PBE0@PBE gives a neutral Br-on-I antisite defect (BrI) (next to 3 Sn) in rhombohedral PbSnBr2I2 in R3m (supercell of 24 atoms) a computed largest eigenvalue gap in the neighborhood of the Fermi level of 3.457 eV and a computed HOMO-LUMO gap of 3.457 eV.

r2SCAN gives neutral Cu at an interstitial site (Cu(i)) in rhombohedral MgInAlO4 in R3m (supercell of 28 atoms) a computed largest eigenvalue gap in the neighborhood of the Fermi level of 1.493 eV and a computed HOMO-LUMO gap of 0.000 eV.

When undoped AlN (wurtzite, P63mc) is measured, the band gap is 6.28 eV (300 K). HSE06@PBE predicts that a neutral N-site vacancy (VN) in aluminum nitride (AlN) (supercell of 48 atoms) has a computed largest eigenvalue gap in the neighborhood of the Fermi level of 3.120 eV, a computed HOMO-LUMO gap of 0.863 eV, a net μ_spin per cell of 1 μB and a largest local magnetic moment (spin contribution) of 0.110 μB.

PBE predicts that a neutral O vacancy (site 1 of 2) in NaO in P-62m (36-atom cell) has a computed largest eigenvalue gap in the neighborhood of the Fermi level of 1.996 eV and a computed HOMO-LUMO gap of 1.996 eV.

HSE06 gives neutral Xe at an interstitial site (Xe(i)) in orthorhombic HfWO5 in Pmc21 (supercell of 28 atoms) a computed largest eigenvalue gap in the neighborhood of the Fermi level of 3.593 eV and a computed HOMO-LUMO gap of 3.593 eV.

HSE06 predicts that Cd2HgS2Se in P3m1 has a computed largest eigenvalue gap in the neighborhood of the Fermi level of 1.068 eV and a computed HOMO-LUMO gap of 1.068 eV.

HSE06@PBE gives a neutral Al-on-Ga antisite (next to 3 As and 1 P) in Al3Ga2P3As2 in Cm (30-atom cell) (remark: doubtful) a computed largest eigenvalue gap in the neighborhood of the Fermi level of 1.961 eV.

In experiments on undoped SbSI (paraelectric orthorhombic Pnma), the band gap is 1.89 eV (single crystal, 300 K, optical absorption spectroscopy). LDA gives a Se-on-S substitution (SeS) in orthorhombic antimony sulfoiodide (SbSI) in Pnma (1/8 substitution) a computed largest eigenvalue gap in the neighborhood of the Fermi level of 1.401 eV and a computed HOMO-LUMO gap of 1.401 eV.

PBEsol gives H4PF in P63mc a computed largest eigenvalue gap in the neighborhood of the Fermi level of 5.291 eV and a computed HOMO-LUMO gap of 5.291 eV.

Experiment gives undoped YPO4 (I41/amd) an optical gap of 8.55 eV (powder, 7 K, exciton peak in VUV luminescence excitation spectrum). r2SCAN gives a N-on-O substitution (NO) in xenotime yttrium phosphate (1/24 substitution) a computed largest eigenvalue gap in the neighborhood of the Fermi level of 4.261 eV and a computed HOMO-LUMO gap of 1.380 eV.

r2SCAN predicts that a neutral Si-site vacancy (VSi) in rhombohedral ordered Ge1.5Si1.5N4 in R3 (supercell of 28 atoms) has a computed largest eigenvalue gap in the neighborhood of the Fermi level of 1.832 eV and a computed HOMO-LUMO gap of 0.590 eV.

HSE06 gives a neutral N-site vacancy (VN) (next to 3 Al and 1 Sc) in orthorhombic ordered Sc0.5Al0.5N in Pmn21 (supercell of 32 atoms) a computed largest eigenvalue gap in the neighborhood of the Fermi level of 1.279 eV, a computed HOMO-LUMO gap of 0.724 eV, a net μ_spin per cell of 1 μB and a largest local magnetic moment (spin contribution) of 0.110 μB.

Measurements on Mg0.5Zn0.5O (alloy) find a band gap of 4.5 eV (film). HSE06 gives a neutral Zn-on-Mg antisite defect (ZnMg) (site 2 of 2) in trigonal ordered Mg0.5Zn0.5O in P3m1 (supercell of 32 atoms) a computed largest eigenvalue gap in the neighborhood of the Fermi level of 3.263 eV and a computed HOMO-LUMO gap of 3.263 eV.

Experimentally, undoped ZnO (hexagonal) has a band gap of 3.3 eV (298 K, direct, approximate). HSE06@PBE gives the neutral O self-interstitial (O(i)) in BCT-zinc oxide (supercell of 32 atoms) a computed largest eigenvalue gap in the neighborhood of the Fermi level of 2.848 eV and a computed HOMO-LUMO gap of 2.848 eV.

Experimentally, RbH (Fm-3m) has a band gap of 4.91 eV (powder, optical transmission). PBE+D3(BJ) predicts that B1 rubidium hydride has a computed largest eigenvalue gap in the neighborhood of the Fermi level of 2.894 eV and a computed HOMO-LUMO gap of 2.894 eV.

As measured, undoped Al2SiO5 (kyanite, P-1) has a band gap of 9.4 eV (300 K, normal-incidence specular reflectance). r2SCAN+D4 gives a neutral Al vacancy (site 4 of 4) in kyanite (Al2SiO5) in P-1 (32-atom cell) a computed largest eigenvalue gap in the neighborhood of the Fermi level of 5.538 eV and a computed HOMO-LUMO gap of 0.224 eV.